LaLu₅Al₂O₁₂ [Cm, #8] by DFT-PBE (remark: doubtful) → hole mass (harmonic mean over directions) 2.054 m_e
AlCl3, sheet, +2% biaxial strain in its plane by DFT-PBEsol → hole mass (harmonic mean over directions) 2.063 m_e, energy relative to the unstrained cell 4.663 meV/atom, mean in-plane stress, positive in tension 0.996 N/m
yttrium orthotantalate [P4̄m2, #115] by DFT-PBEsol → hole mass (harmonic mean over directions) 1.370 m_e
LaLuSe3 [P21/m] by PBEsol+D3(BJ) (remark: doubtful: it relaxed to a cell whose proportions differ from the given one's by over 8%) → hole mass (harmonic mean over directions) 0.856 m_e
Sc3InAl2N6 [Cm], +0.75% biaxial strain in the (001) plane by DFT (LDA) (remark: doubtful) → hole mass (harmonic mean over directions) 0.608 m_e
HfWO₅ [Pmn2₁, #31] by DFT-PBE → hole mass (harmonic mean over directions) 2.857 m_e
Li₂TiMoO₆ [R3, #146] by DFT-PBEsol → hole mass (harmonic mean over directions) 1.940 m_e
Na2TaNbO6 [P4/mmm] by DFT-PBE (remark: doubtful) → hole mass (harmonic mean over directions) 1.698 m_e
3R-MoS2 [R3m] by PBE+D3(BJ) → hole mass (harmonic mean over directions) 0.686 m_e [experiment: MoS2 (2H, P63/mmc): hole mass 0.8 m_e (in the basal plane, 20 K, ARPES)]
LiSiNO [Pca21], -1.2% uniaxial strain along [010] by PBE+D3 → hole mass (harmonic mean over directions) 2.197 m_e
Si2N2O [Cmc21], +2% uniaxial strain along [001] by DFT-PBEsol → hole mass (harmonic mean over directions) 2.263 m_e, energy relative to the unstrained cell 4.306 meV/atom, uniaxial stress, positive in tension 5.987 GPa
LaLuAl₂O₆ [I4̄2m, #121] by r2SCAN+rVV10 → hole mass (harmonic mean over directions) 1.142 m_e
PbFe₂HfO₆ [R3, #146] by PW91 → hole mass (harmonic mean over directions) 1.711 m_e, largest spin moment on one atom 3.779 μB
YScAlN3 [Imm2] by SCAN → hole mass (harmonic mean over directions) 0.402 m_e
Li₂AsPS₆ [Cm, #8], (100) biaxial strain, ε = +1% by DFT-PBE (remark: doubtful) → hole mass (harmonic mean over directions) 1.162 m_e
Sr3Ti2SnO9 [P4/mmm] by optB88-vdW → hole mass (harmonic mean over directions) 1.244 m_e
GeSi3O8 [C2/m] by RPBE+D3 → hole mass (harmonic mean over directions) 1.287 m_e
ordered Sn₀.₅Ge₁.₅SiN₄ [Pm, #6], sheared by +4.5% between the [001] and [010] axes by PBE+D3 (remark: doubtful) → hole mass (harmonic mean over directions) 1.399 m_e
Si₃CO₈ [C2, #5], (001) biaxial strain, ε = -1.5% by GLLB-SC → hole mass (harmonic mean over directions) 2.578 m_e
CaMgGe [F4̄3m, #216] by DFT-PBE → hole mass (harmonic mean over directions) 1.014 m_e
ordered Mo₀.₅W₀.₅O₂ [P6̄m2, #187] by revTPSS → hole mass (harmonic mean over directions) 0.496 m_e
ordered K₁.₅Li₁.₅P₀.₅As₀.₅ [R3m, #160] by DFT-PBEsol (remark: doubtful) → hole mass (harmonic mean over directions) 1.777 m_e
ordered Mo₀.₅W₀.₅SSe [P6̄m2, #187], (0001) biaxial strain, ε = -0.75% by GFN1-xTB (tight binding) (remark: doubtful) → hole mass (harmonic mean over directions) 1.087 m_e
InAl₂N₃ [Immm, #71] by DFT-PBE (remark: doubtful) → hole mass (harmonic mean over directions) 0.706 m_e